Simulation summary

Ni2CoPtAl4 (P4/mmm), with the lattice vectors of Ru2CoPtAl4; DFT (PBEsol); D(E) averaged from about 0.2 eV below to about 0.2 eV above EF 0.458 states/eV per atom; spin polarisation in the vicinity of the Fermi level 6.38 %; maximum local spin moment 0.392 Bohr magnetons
TaNb3Se8 (P2/m); DFT (PBEsol); D(E) averaged from about 0.4 eV below to about 0.4 eV above EF 0.645 states/eV per atom
CaO; rigid-ion Morse (force field); V/N 13.6 A^3/atom; vs experimental value: volume 13.94 Å³/atom (298 K, diffraction)
Ba2CoWS6 (Fm-3m), at 8 GPa; MACE-MPA-0 (machine-learned potential); V/N 19.7 A^3/atom
Sc2SeTe2, 2D form; DFT (PBE); calculated bandgap 0.72 eV
ordered Sc0.75Al0.25N (I4/mmm), biaxially strained by +0.5% in the (001) plane; PET-MAD-S 1.6 (machine-learned potential); energy difference ΔE with respect to the unstrained lattice 0.707 meV atom⁻¹; average in-plane normal stress (+ tensile, − compressive) 2.120 GPa
CrAlC (R-3m); vdW-DF-cx; heat of formation 0.50 eV atom⁻¹
MoS2, 2D form, εxx = +3%, other strain components zero, x ∥ shortest lattice vector; GFN1-xTB (tight binding); electron band mass 0.52 m_0
h-BN (P6_3/mmc), ε_[11-20] = -1.6%, uniaxial; DFT (LDA); energy difference ΔE with respect to the unstrained lattice 6.344 meV atom⁻¹; tension-positive uniaxial stress -14.40 GPa
cubic Ba2BiTaO6 (Fm-3m), ε_[001] = +0.75%, uniaxial; DFT (PBEsol); electron band mass 0.66 m_0
PbCdSSe (Pmm2); PET-OMat-S (machine-learned potential); heat of formation -0.47 eV atom⁻¹
Pt2Au (P-3m1); DFT (r2SCAN); calculated bandgap 0.00 eV
fluorite CeO2 (Fm-3m), at 16 GPa; DFT (PBE); V/N 12.7 A^3/atom; vs experimental value: CeO2 (Fm-3m) at ambient pressure: volume 13.18 Å³/atom (298 K, diffraction)
Ti3PtS8 (R-3m); PET-MAD-S 1.6 (machine-learned potential); bulk modulus B0 50 GPa
Ru3IrO8 (C2/m), -1.5% biaxial strain in the (001) plane; GFN1-xTB (tight binding); V/N 10.7 A^3/atom
Mn6Pt5Cu (Pmmm); DFT (PBEsol); total magnetic moment per atom 2.13 μB per atom
InGaAl2O6 (R3); PBE+D3(BJ) (remark: doubtful); reciprocal of the direction-averaged inverse hole effective mass 1.658 m_0
ordered W0.75Mo0.25O3 (Pmm2); DFT (PBEsol); lattice parameter a 5.320 Å; unit-cell parameter b 10.64 Å; unit cell dimension c 3.937 Å; ρ 6.253 g/cm3; average distance from each atom to its closest neighbor 1.827 Å; shortest Mo–X distance (X in the first shell) 1.719 Å
Mg2TiSiO6 (R3), ε_[0001] = +2%, uniaxial; PBE0; calculated bandgap 5.89 eV
Re5Ni10In4Sb (R-3m); DFT (PBE); V/N 14.1 A^3/atom
Li2TaNbO6 (Pmm2); MACE-MPA-0 (machine-learned potential); V/N 13.0 A^3/atom
Li2SeO (P6_3mc); DFT (PBE); V/N 14.1 A^3/atom
KLaHf2O6 (Amm2); PBE+U; electron band mass 0.63 m_0
fluorite-type CoSi2; GFN1-xTB (tight binding); V/N 13.7 A^3/atom; vs experimental value: volume 12.87 Å³/atom (diffraction)
RuIr2Co (C2/m), +1.6% biaxial strain in the (001) plane; MACE-MPA-0 (machine-learned potential); energy difference ΔE with respect to the unstrained lattice 12.78 meV atom⁻¹; average in-plane normal stress (+ tensile, − compressive) 9.102 GPa
Pb2ZrHfO6 (R3m); DFT (LDA); V/N 14.0 A^3/atom
TaNbCN (P3m1), biaxially strained by -0.5% in the (0001) plane; DFT (PBEsol); D(E) averaged from about 0.2 eV below to about 0.2 eV above EF 0.394 states/eV per atom; Fermi velocity averaged over the Fermi surface 4.575 10⁵ m/s
ordered In0.5Ga0.5Se (R3m), ε_[1-100] = +4.5%, uniaxial; r2SCAN+D3(BJ) (remark: without LO-TO splitting); maximum zone-center phonon frequency (no LO-TO splitting) 264 cm^-1
zinc-blende CdS (F-43m), +2% uniaxial strain along [001]; PET-OMat-S (machine-learned potential); V/N 26.2 A^3/atom; vs experimental value: unstrained CdS (F-43m): volume 24.81 Å³/atom (diffraction)
TaNbP2 (R-3m); PET-OMAD-S (machine-learned potential); V/N 15.9 A^3/atom
BaSrHf2O6 (P4/mmm), -1% biaxial strain in the (100) plane; DFT (PBEsol); energy difference ΔE with respect to the unstrained lattice 3.880 meV atom⁻¹; average in-plane normal stress (+ tensile, − compressive) -4.274 GPa
Cu2NiPbS4 (I-4); revTPSS; V/N 19.7 A^3/atom